When C18H8N4O2 in C2/m (pressurized to 2 GPa) is calculated with MACE-MPA-0+D3(BJ) (machine-learned potential), the cell volume per atom is 9.2 Å³/atom. When C18H8N4O2 (C2/m) at ambient pressure is measured, the volume is 10.04 Å³/atom (296 K, diffraction).

We ran r²SCANh on CdO6Pb2Se in Fm-3m and found that its cell volume per atom is 12.9 Å³/atom.

When WCu7 in Fm-3m is calculated with HSE12s, the cell volume per atom is 12.8 Å³/atom.

We ran SevenNet-0 (machine-learned potential) on NbO4Pb2 in I4/mmm and found that its cell volume per atom is 15.6 Å³/atom.

When GeMgO6Sc2 in R3 is calculated with DFT (PBEsol), the cell volume per atom is 10.6 Å³/atom.

When TeAsI in Pm (Pm order with 67% unlike pairs) is calculated with HSE06+D3, the cell volume per atom is 32.8 Å³/atom.

We ran DFT (PBEsol) on beta-magnesium molybdate and found that its cell volume per atom is 13.4 Å³/atom. When it is measured, the volume is 13.23 Å³/atom (293 K, diffraction).

We ran PET-OMat-S (machine-learned potential) on C3Lu2Mo2 in C2/m (biaxial ε∥ = -0.75%, (001) plane) and found that its cell volume per atom is 14.1 Å³/atom.

We ran PET-MAD-S 1.6+D3(BJ) (machine-learned potential) on XeF4 in I4/m and found that its cell volume per atom is 15.4 Å³/atom.

When Ag2Pt6Zn in Fmmm (biaxial ε∥ = +1.2%, (001) plane) is calculated with PET-OMAD-S (machine-learned potential), the cell volume per atom is 15.2 Å³/atom.

When C16H6N4O4 in P21 (pressurized to 3 GPa) is calculated with PET-OMAD-S+D3(BJ) (machine-learned potential), the cell volume per atom is 9.0 Å³/atom. Measurements on C16H6N4O4 (P21) at ambient pressure find a volume of 10.83 Å³/atom (100 K, diffraction).

When Pd3Rh in Pmmn is calculated with r2SCAN meta-GGA (remark: doubtful), the cell volume per atom is 14.8 Å³/atom.

We ran PBE+U on CoF5K2Rb in P4/mbm and found that its cell volume per atom is 18.7 Å³/atom.

When AgBiNi3Sb2 in Cm (+0.75% uniaxial deformation along [001]) is calculated with r2SCAN meta-GGA, the cell volume per atom is 18.2 Å³/atom.

When In3Te2S2 in C2/m is calculated with MACE-MPA-0 (machine-learned potential), the cell volume per atom is 27.7 Å³/atom.

When rock-salt NaF in Fm-3m (-1.6% biaxial strain in the (001) plane) is calculated with PBEsol+D3(BJ), the cell volume per atom is 11.6 Å³/atom. As measured, unstrained NaF (Fm-3m) has a volume of 12.44 Å³/atom (303 K, diffraction).

When CuBiO2 in Pma2 is calculated with DFT (PBEsol), the cell volume per atom is 16.3 Å³/atom.

When BaPdCl6 in R-3m is calculated with PET-OMat-S+D3(BJ) (machine-learned potential), the cell volume per atom is 25.2 Å³/atom.

We ran DFT (PBEsol) on CrCu5 in C2/m and found that its cell volume per atom is 11.9 Å³/atom.

We ran PET-OMat-S (machine-learned potential) on stannite Cu2HgSnSe4 in I-42m and found that its cell volume per atom is 25.5 Å³/atom. As measured, it has a volume of 24.25 Å³/atom (diffraction).

We ran HSEsol on CuPdV2 in P4/mmm and found that its cell volume per atom is 12.7 Å³/atom.

When C28H26Sn2 in P-1 is calculated with SevenNet-0+D3(BJ) (machine-learned potential), the cell volume per atom is 10.8 Å³/atom.

When ScSbS2 in C2/c is calculated with DFT (PBEsol), the cell volume per atom is 23.0 Å³/atom.

When AlNb2Ru4Ti in R-3m (biaxial ε∥ = -2%, (0001) plane) is calculated with DFT (PBEsol), the cell volume per atom is 14.3 Å³/atom.